Computed values

An ultrathin sheet of HfSnSe2S2 (+0.8% in-plane uniaxial strain perpendicular to the shortest lattice vector) was studied in PBE (remark: doubtful), where its work function equals 6.01 eV.
TiCoSi4 (space group Amm2) was studied in SevenNet-l3i5 (machine-learned potential) (remark: without LO-TO splitting), where its highest zone-center phonon equals 449 cm-1.
Within SCAN, an ultrathin sheet of GeBi2Te4 (remark: doubtful) is found to have an electron affinity of 4.40 eV.
GeSi3 (space group P3m1) (-1% biaxial strain in the (10-10) plane) was studied in LDA, where its lattice constant c equals 6.286 Å, its density equals 3.259 g/cm³, its mean distance to the nearest neighbour equals 2.341 Å, its shortest distance from Ge to its first shell of neighbours equals 2.354 Å, its longest distance from Ge to its first shell of neighbours equals 2.377 Å and its strain normal to the (10-10) plane equals 0.510 %.
In2GaAlAs4 (space group Cm) (strained +4.5% in shear between [100] and [010]) was studied in HSEsol (remark: doubtful: the step to a band edge, which was taken from another method's bands, may not hold here), where its calculated smallest direct gap equals 0.593 eV.
Mn3PtNi8 (space group P4/mmm) was studied in PBE, where its formation energy equals -0.15 eV/atom.
Within optB88-vdW, MgLa2P2Te (space group P-6m2) is found to have a volume of 34.5 Å³/atom.
Within HSE06@PBE, cesium tetrachloroplatinate (space group P4/mmm) is found to have a calculated smallest direct gap of 3.619 eV.
Within SevenNet-l3i5 (machine-learned potential), Ca2TiRuO6 (space group I4/m) is found to have a volume of 11.6 Å³/atom.
CrMnSeTe (space group P3m1) (at the lattice parameters of CrFeSeTe) was studied in r2SCAN, where its density of states within about 0.2 eV of the Fermi level equals 0.357 states/eV per atom, its mean Fermi velocity equals 3.365 10⁵ m/s, its spin polarisation near the Fermi level equals 2.35 % and its largest spin moment on one atom equals 3.756 μB.
Hg2TeS (space group R-3m) was studied in PET-OMat-S (machine-learned potential), where its formation energy equals 0.05 eV/atom.
Within PBEsol, cubic perovskite BaVO3 is found to have a volume of 12.0 Å³/atom.
TaPt2Te6 (space group C2/m) (at 1.5 GPa) was studied in rev-vdW-DF2, where its calculated band gap equals 0.00 eV.
Within PET-OMAD-S (machine-learned potential), rock-salt zirconium nitride (space group Fm-3m) (biaxially strained by +2.4% in the (001) plane) is found to have an energy relative to the unstrained cell of 22.79 meV/atom and a mean in-plane stress, positive in tension of 12.22 GPa.
CuMnO2 (space group P-1) (+1.2% biaxial strain in the (100) plane) was studied in PBEsol, where its volume equals 11.3 Å³/atom. In the lab, unstrained CuMnO2 (C2/m) shows a volume of 11.38 Å³/atom (diffraction).
Within PBE+U, NaBiTi2O6 (space group P4/mmm) (remark: doubtful) is found to have an electron effective mass of 0.77 m_e.
Within PBE0@PBE, In2Al3BN6 (space group Cm) is found to have a calculated smallest direct gap of 3.367 eV.
Within MACE-MPA-0 (machine-learned potential), Hg2MgSTe2 (space group Imm2) (under uniaxial strain of +1% in the [100] direction) (remark: without LO-TO splitting) is found to have a highest zone-center phonon of 264 cm-1.
Within rSCAN, an ultrathin sheet of WMoSe4 is found to have an electron affinity of 3.95 eV.
CdZnTe2 (space group R3m) (biaxially strained by -1.2% in the (0001) plane) was studied in PBE, where its hole mass (harmonic mean over directions) equals 0.158 m_e, its energy relative to the unstrained cell equals 2.437 meV/atom and its mean in-plane stress, positive in tension equals -0.906 GPa.
Cd2SeTe (space group R3m) (biaxially strained by +3% in the (0001) plane) was studied in PET-OMat-S (machine-learned potential) (remark: without LO-TO splitting), where its highest zone-center phonon equals 161 cm-1.
Within PBEsol, Sr2SnZrO6 (space group Pmm2) is found to have a volume of 13.8 Å³/atom.
Within LDA, KNaFe4As4 (space group Cmmm) (spin polarisation off) is found to have a density of states within about 0.2 eV of the Fermi level of 1.067 states/eV per atom.
Ni7Al2Sn2 (space group P-6m2) was studied in PBEsol, where its density of states within about 0.4 eV of the Fermi level equals 0.557 states/eV per atom.